Computed values

PBE, unrelaxed gives CoMn2O6 in P42/mnm a mean altermagnetic splitting in PBE of 0.068 eV, a largest altermagnetic splitting in PBE of 0.41 eV, a spin polarisation of a current along its best direction in PBE of 4 % and a largest site moment in PBE of 2.05 μB.

r2SCAN gives MgMn3Rh4Te4 in P-4m2 a largest atomic moment of 4.04 μB, a magnetisation of 0.00 T, a size of the spin polarisation at Fermi level of 0.0 % and a lead of parallel spins over the best other order of -6 meV per magnetic atom.

r2SCANh gives CsLu3O5 in Cmcm a net moment of 0.00 μB/atom.

r2SCAN+U predicts that Li2Ni3O5 in C2/m has a largest atomic moment of 1.41 μB, a magnetisation of 0.27 T, a size of the spin polarisation at Fermi level of 100 % and a lead of parallel spins over the best other order of -18 meV per magnetic atom.

PBEsol predicts that perovskite sodium metaantimonate has a net moment of 0.00 μB/atom.

r2SCAN gives L12 Fe3Pt in Pm-3m a largest atomic moment of 3.11 μB, a magnetisation of 2.08 T, a size of the spin polarisation at Fermi level of 77 % and a lead of parallel spins over the best other order of 118 meV per magnetic atom. Experimentally, Fe3Pt (Pm-3m) has an ordered moment of 2.7 μB (ordered fcc, for Fe) and a saturation moment per atom of 2.15 μB.

r2SCAN+rVV10 predicts that KMnCrTe2 in I-4m2 has a net moment of 0.00 μB/atom.

r2SCAN predicts that ReRuP in P-62m has a shear modulus of 134 GPa and a Young's modulus of 349 GPa.